formula, symmetry, case, method, remark, result, experiment
Ir2Ni, No. 164, on the lattice of RuIr2, hybrid DFT (HSE06), -, density of states N(E) averaged over approximately EF ± 0.2 eV 0.488 states/eV per atom; electron spin polarization in an energy window around EF 13.21 %; highest spin moment of any atom 1.276 μ_B, -
HfRaO3, No. 221, -, hybrid DFT (HSE06), -, calculated VBM–CBM gap 5.21 eV, -
BaRaCaSeO6, F-43m, on the lattice of BaRaCaTeO6, DD-RSH-CAM, -, calculated lowest direct band-gap energy E_dir 5.188 eV, -
Ga4CdP4Se, No. 160, +0.5% uniaxial strain along [0001], DD-r2SCANH, -, calculated VBM–CBM gap 2.27 eV, -
Al2CdSe4, No. 121, -, DFT (LDA), -, volume 24.6 Å³/atom, Al2CdSe4 (I-4): volume = 25.20 Å³/atom (diffraction)
ordered InAs0.25P0.75, No. 221, -, hybrid DFT (HSE06), without LO-TO splitting, highest phonon wavenumber at q = 0 (without LO–TO splitting) 255 cm^-1, -
PbGeSi, No. 12, -, PET-OMat-S (machine-learned potential), -, bulk modulus K 49 GPa, -
InTl2KBr4, No. 10, -, PBE0, -, calculated lowest direct band-gap energy E_dir 3.158 eV, -
Ruddlesden-Popper TiSr2O4, -, +1.2% shear strain between [110] and [001], DFT (PBEsol), -, E(ε) − E(0) 0.424 meV atom⁻¹; stress in shear 0.846 GPa, -
Ga4BAs5, No. 160, -0.5% uniaxial strain along [11-20], MACE-MPA-0 (machine-learned potential), without LO-TO splitting, highest phonon wavenumber at q = 0 (without LO–TO splitting) 425 cm^-1, -
BeLiP, No. 166, -, DFT (PBEsol), -, electron band mass 0.32 mₑ, -
Mg5OSe4, No. 119, -, DFT (r2SCAN), -, electron band mass 0.22 mₑ, -
In3AsS2, No. 71, on the lattice of Sc3AsS2, revTPSS, -, density of states N(E) averaged over approximately EF ± 0.2 eV 0.254 states/eV per atom, -
ordered HgGeP1.5Sb0.5, No. 5, -, DFT (PBEsol), -, lowest optical-branch frequency at the BZ center (negative for an imaginary mode) 31.37 cm^-1, -
Al8CoFeMn2, No. 139, -, MACE-MPA-0 (machine-learned potential), -, volume 12.7 Å³/atom, -
Pt3Ti5, No. 115, -, vdW-DF, doubtful: it includes the strain energy of another functional's geometry, heat of formation -0.79 eV/atom, -